First-principles data

Crystal & Symmetry & Case & observed & Theory & Remark & Result \\
\hline
KV2Mo2O8(AsO4) & P-1, #2 & - & - & HSE06 & - & calculated band gap 2.79 eV \\
WTcIr2 & Ama2, #40 & - & - & r2SCAN, from the Fermi surface & - & mean plasma frequency 3.94 eV \\
TbZr2Te4 & C2/m, #12 & - & - & r²SCAN & 4f moments left out & net moment 0.00 μB per atom \\
Pd3Pb3Bi4 & Cmcm, #63 & (010) slab & - & r²SCAN & - & work function 3.69 eV \\
ScRu2B2 & Fddd & (101) surface & - & r²SCAN & - & work function 3.79 eV \\
MgGa6GeP8 & I-42m, #121 & - & - & r²SCAN & - & volume 20.7 Å³ per atom \\
MgIn2Se4 & Imma, #74 & - & - & an optimally tuned hybrid (PBE-based) & - & tuned share of exact exchange at short range 33.2 %; spread of the Wannier function that it's tuned on 2.26 Å² \\
Ir2Ga2Sn & Pcca & (112) surface & - & r²SCAN & - & surface energy 1.44 J/m² \\
MnFeOs3 & Cmcm & - & - & r²SCAN & - & shear modulus 157 GPa; Young's modulus 396 GPa \\
Zn2Ga2O5 & R3m & - & - & r²SCAN & - & energy of formation -1.83 eV per atom \\
Zr2NbCTe & Cmcm, #63 & - & - & PBEsol & - & energy of formation -0.74 eV per atom \\
Cd16Ga16O15N16Te & P1, #1 & - & - & HSE06 & - & volume 13.8 Å³ per atom \\
ordered SnSe0.75S1.25 & R3m, #160 & - & - & r²SCAN & - & shear modulus 27 GPa; Young's modulus 67 GPa \\
K2HfO3 & Pnma, #62 & - & - & r²SCAN & - & energy of formation -2.74 eV per atom \\
Ag2CdSiSe2S2 & C2 & - & - & G0W0@r2SCAN (with r2SCAN's spin-orbit coupling added) & - & calculated least direct gap by G0W0 with spin-orbit coupling 1.93 eV; calculated excess of the least direct gap over the band gap by G0W0 with spin-orbit coupling 0.11 eV \\
BaZr4Tc3Bi & P4/nmm, #129 & - & - & PBEsol & - & net moment 0.00 μB per atom \\
ScIn7O12 & R3 & - & - & r²SCAN & - & density 6.84 g/cm³; energy above competing phases 30 meV/atom; cohesive energy 4.82 eV/atom \\
Na2CuSb & Cmcm, #63 & - & - & r2SCAN+rVV10 & - & calculated band gap 0.64 eV \\
Ba26YO26N & I4mm, #107 & - & - & r2SCAN0 & - & net moment 0.00 μB per atom \\
NaAlS2 & P-4m2, #115 & - & - & r2SCAN+rVV10 & - & density 2.10 g/cm³; energy above competing phases 77 meV/atom; cohesive energy 4.10 eV/atom \\
YFe4Ge2 & P42/mnm, #136 & - & YFe4Ge2 (Pnnm): ordered moment = 0.63 μB (polycrystal, for Fe, 1.5 K, neutron powder diffraction) & r²SCAN & - & largest atomic moment 2.70 μB; magnetisation 1.09 T; size of the spin polarisation at Fermi level 31 %; lead of parallel spins over the best other order 40 meV per magnetic atom \\
BeHf4Zr2Cl12 & P1, #1 & - & - & HSE06 & - & calculated least direct gap 1.64 eV \\
Ta2WSiTe6 & Pnma, #62 & - & - & r2SCAN+rVV10 & - & volume 25.7 Å³ per atom \\
Pd5Se4 & P21/c, #14 & - & - & r²SCAN & - & bulk modulus 110 GPa \\
Mn4VN5 & P63/mmc, #194 & - & - & r²SCAN & - & shear modulus 122 GPa; Young's modulus 309 GPa \\
CsNaLiGaAs2 & Pbcm & - & - & r²SCAN & - & volume 25.3 Å³ per atom \\
Ta5Se2 & I4/mmm & - & - & r2SCAN+rVV10 & - & energy of formation -0.47 eV per atom \\
half-Heusler ScAuSn & - & - & - & r²SCAN & - & energy of formation -0.85 eV per atom \\
Bi8Ga14TiRuO36 & P1, #1 & - & - & r2SCANh & - & energy of formation -1.85 eV per atom \\
SrLa3Cr2Ru2O12 & P1, #1 & (110) slab & - & r²SCAN & - & surface energy 1.46 J/m² \\
Ni2Pt2H & R-3m, #166 & - & - & r²SCAN & - & net moment 0.00 μB per atom \\
Zr5Al13Ge2 & I-4, #82 & (134) slab & - & r²SCAN & - & surface energy 1.27 J/m² \\